{"formula": "B1 tantalum carbide", "case": "pressurized to 12 GPa", "expt.": "TaC (Fm-3m) at ambient pressure: volume = 11.04 Å³/atom (diffraction)", "xc": "LDA", "volume [Å3/atom]": 10.4}